Q: What does GGA-PBEsol give for InCu3 (space group Pm-3m) (using the Ag3In cell parameters) (remark: without LO-TO splitting)?
A: The maximum zone-center phonon frequency (no LO-TO splitting) is 98 1/cm.

Q: What does r2SCAN+D3(BJ) give for Na2SiSeO6 (space group R3) (using the Na2SiTeO6 cell parameters) (remark: without LO-TO splitting)?
A: The maximum zone-center phonon frequency (no LO-TO splitting) is 748 1/cm.

Task: estimate the r2SCAN+rVV10 result for 2H-MoTe2 (shear strain of +3.6% between the [11-20] and [0001] directions) (remark: without LO-TO splitting).
Answer: maximum zone-center phonon frequency (no LO-TO splitting) 294 1/cm
Experiment gives unstrained MoTe2 (P63/mmc) a highest zone-centre phonon of 290 cm⁻¹ (micro-Raman).

Q: What does vdW-DF2 give for L12 Pd3Sn (space group Pm-3m) (+1.2% biaxial strain in the (001) plane) (remark: without LO-TO splitting)?
A: The maximum zone-center phonon frequency (no LO-TO splitting) is 157 1/cm.

Task: estimate the PET-OMAD-S (machine-learned potential) result for CaMgPb (space group Pnma) (remark: without LO-TO splitting).
Answer: maximum zone-center phonon frequency (no LO-TO splitting) 226 1/cm

Task: estimate the GGA-PBEsol result for AlGaInN3 (space group P3m1) (-2% (11-20) biaxial strain) (remark: without LO-TO splitting).
Answer: maximum zone-center phonon frequency (no LO-TO splitting) 772 1/cm

Q: What does HISS give for SnZr3O (space group Pm-3m) (remark: without LO-TO splitting)?
A: The maximum zone-center phonon frequency (no LO-TO splitting) is 474 1/cm.

Task: estimate the GGA-PBEsol result for InAgPdCo (space group Pmmm) (shear strain of +1.5% between the [001] and [010] directions) (remark: doubtful: it relaxed to a cell whose proportions differ from the given one's by over 8%; without LO-TO splitting).
Answer: maximum zone-center phonon frequency (no LO-TO splitting) 212 1/cm

Q: What does r²SCAN give for delafossite InCuO2 (+1.5% strain applied along the [11-20] axis) (remark: without LO-TO splitting)?
A: The maximum zone-center phonon frequency (no LO-TO splitting) is 669 1/cm.
Experimentally, unstrained InCuO2 (3-layer polytype, R-3m) has a highest zone-centre phonon of 678 cm⁻¹ (powder, Raman).

Task: estimate the HSE result for ordered Mg0.25Zn0.75S0.5Te0.5 (space group C2) (remark: without LO-TO splitting).
Answer: maximum zone-center phonon frequency (no LO-TO splitting) 344 1/cm

Q: What does r²SCAN give for L12 Pd3Fe (+4.5% (110) biaxial strain) (remark: without LO-TO splitting)?
A: The maximum zone-center phonon frequency (no LO-TO splitting) is 233 1/cm.

Task: estimate the PET-OMat-S (machine-learned potential) result for Heusler AlCu2Ti (-3% strain applied along the [110] axis) (remark: without LO-TO splitting).
Answer: maximum zone-center phonon frequency (no LO-TO splitting) 306 1/cm

Task: estimate the rVV10 result for α-O (space group C2/m) (at 1.5 GPa) (remark: without LO-TO splitting).
Answer: maximum zone-center phonon frequency (no LO-TO splitting) 1498 1/cm

Q: What does PET-OMAD-S (machine-learned potential) give for ordered ZrTaSi0.5Ge0.5 (space group Imma) (remark: without LO-TO splitting)?
A: The maximum zone-center phonon frequency (no LO-TO splitting) is 341 1/cm.

Task: estimate the r²SCAN result for Au3Cu (space group I4/mmm) (-2.4% biaxial strain in the (100) plane) (remark: without LO-TO splitting).
Answer: maximum zone-center phonon frequency (no LO-TO splitting) 163 1/cm

Task: estimate the GGA-PBEsol result for ordered Sc4ZrZn0.5Hg0.5 (space group I4/mmm) (-2% strain applied along the [110] axis) (remark: without LO-TO splitting).
Answer: maximum zone-center phonon frequency (no LO-TO splitting) 236 1/cm